Computed values

| crystal | symmetry | observed | theory | result |
|---|---|---|---|---|
| gadolinium scandate (GdScO3) | Pnma | - | r2SCAN0 | spin moment of Gd 6.89 μB |
| GdNi | Cmcm | ordered moment 0.11 μB (orthorhombic CrB type, for Ni, 25 K, Ni L2) | BLYP | spin moment of Gd 6.96 μB; spin moment of Ni 0.02 μB |
| LiGdF4 | I41/a | - | rev-vdW-DF2 | spin moment of Gd 6.83 μB |
| B2 GdRh | - | - | optB86b-vdW | spin moment of Gd 6.95 μB; spin moment of Rh 0.07 μB |
| Ba3Gd2P4S16 | Pbcn | - | r²SCAN | spin moment of Gd 6.98 μB |
| GdRh2Si2 | I4/mmm | - | B3LYP | spin moment of Gd 7.15 μB |
| Ca4GdO(BO3)3 | Cm | - | vdW-DF-cx | spin moment of Gd 6.78 μB |
| GdVO4 | I41/amd | - | r2SCAN0 | spin moment of Gd 6.92 μB |
| GdPd3 | Pm-3m | - | PBE | spin moment of Gd 6.94 μB |
| K3GdF6 | P21/c | - | LDA | spin moment of Gd 6.75 μB |
| Ba2GdInTe5 | Cmc21 | - | rev-vdW-DF2 | spin moment of Gd 6.90 μB |
| GdRh2 | Fd-3m | - | HSE06 | spin moment of Gd 7.12 μB |